Computed values

Si3Ge5 (space group P-43m) by LDA => mean electron mass 0.10 m_e
K2GeBr6 (space group P4/mnc) by PBE (remark: doubtful) => hole mass (harmonic mean over directions) 1.342 m_e
CsMgF3 (space group Pm-3m) by r2SCAN => hole mass (harmonic mean over directions) 1.303 m_e
V2NbCN2 (space group Pm) by LAK (remark: doubtful: it includes the strain energy of another functional's geometry) => energy of formation -0.80 eV/atom
PbIn2O4 (space group Ama2) by MS2 => calculated smallest direct gap 2.555 eV
TiCo2Hg (space group Fm-3m), on the lattice of TiCo2Sn by PET-OMat-S (machine-learned potential) => shear modulus (Hill average) 39.81 GPa, Young's modulus (Hill average) 109.7 GPa, elastic constant C11 180.6 GPa, elastic constant C12 133.4 GPa, elastic constant C44 56.53 GPa, Poisson's ratio (Hill average) 0.377
ScRuFe2O6 (space group R3) by PBEsol => energy of formation -1.71 eV/atom
Pb2SeTe (space group R-3m) by PET-MAD-S 1.6 (machine-learned potential) => lowest optical phonon at the zone centre (negative if imaginary) 34.85 cm⁻¹
CuCr2Se4 (space group Fd-3m) by PBEsol => volume 19.1 Å³/atom; vs observed: volume = 19.72 Å³/atom (293 K, diffraction)
Ga2S2Te (space group I4_1md), +0.8% biaxial strain in the (001) plane by PET-OMat-S+D3(BJ) (machine-learned potential) => energy relative to the unstrained cell 0.590 meV/atom, mean in-plane stress, positive in tension 0.466 GPa
Ga-II (space group I-43d), -0.5% biaxial strain in the (111) plane by revPBE+D3(BJ) => density of states within about 0.2 eV of the Fermi level 0.398 states/eV per atom
BiVO4 (space group P4/nbm) by B3LYP => calculated band gap 2.62 eV
Cu6SeS5 (space group P3m1), at 1.5 GPa by PBE => volume 17.4 Å³/atom
HgMgSe2 (space group P3m1), P3m1 order with 25% unlike pairs by r2SCAN => energy relative to the P63mc order -3.762 meV/atom
MgIn2HfO6 (space group P-3m1), +0.75% uniaxial strain along [11-20] by PBEsol => calculated smallest direct gap 1.468 eV
cinnabar (HgS) (space group P3221) by rVV10 => calculated band gap 1.15 eV; vs observed: band gap = 2.0 eV (α (cinnabar, hexagonal))
ZrMoPt4Si6 (space group Pm) by PBEsol => energy of formation -0.72 eV/atom
Nb2AsP (space group Imm2), -1% biaxial strain in the (100) plane by PBEsol (remark: doubtful) => density of states within about 0.2 eV of the Fermi level 0.166 states/eV per atom
zinc-blende MnSb by SevenNet-l3i5 (machine-learned potential) => energy relative to the P63/mmc structure 425.8 meV/atom
MgCdZn2O4 (space group Pm), +1.2% uniaxial strain along [010] by PBE => lattice constant a 5.424 Å, lattice constant b 3.401 Å, lattice constant c 5.838 Å, density 5.111 g/cm³, mean distance to the nearest neighbour 2.021 Å, shortest distance from Mg to its first shell of neighbours 1.966 Å
Zn2SnGeO6 (space group R3), -3% biaxial strain in the (10-10) plane by rigid-ion Morse (force field) => volume 9.8 Å³/atom
B3Al5N8 (space group Cm) by PBEsol => volume 8.7 Å³/atom
ZnHgSTe (space group Pmm2), +1.5% shear strain between [100] and [001] by Stillinger-Weber (force field) => lowest optical phonon at the zone centre (negative if imaginary) 83.50 cm⁻¹
Zr3Si3N8 (space group P-6) by r2SCAN (remark: doubtful: it includes the strain energy of another functional's geometry) => energy of formation -1.27 eV/atom
Ti2ZrS3Se3 (space group P3m1), +3% uniaxial strain along [1-100] by LDA => volume 20.0 Å³/atom
TaNbW2 (space group C2/m), C2/m order with 44% unlike pairs by SCAN (remark: doubtful: it includes the strain energy of another functional's geometry) => energy relative to the P2/m order -2.422 meV/atom
CuAu-ordered Ga2PAs by r2SCAN => lattice constant a 3.930 Å, lattice constant c 5.557 Å, density 4.747 g/cm³, mean distance to the nearest neighbour 2.393 Å
TaWMoP3 (space group P-6m2), P-6m2 order with 0% unlike pairs by r2SCAN => volume 14.9 Å³/atom
HfZr4N5 (space group R-3m) by PBE => density of states within about 0.2 eV of the Fermi level 0.347 states/eV per atom
Ge3Si11 (space group Imm2), at 3 GPa by PBEsol => hole mass (harmonic mean over directions) 0.197 m_e
Si6CGe5 (space group P3m1) by PW91 => calculated band gap 0.00 eV
Sr2InTaO6 (space group P4/mmm) by PBE => volume 14.1 Å³/atom; vs observed: Sr2InTaO6 (C2/m): volume = 13.61 Å³/atom (diffraction)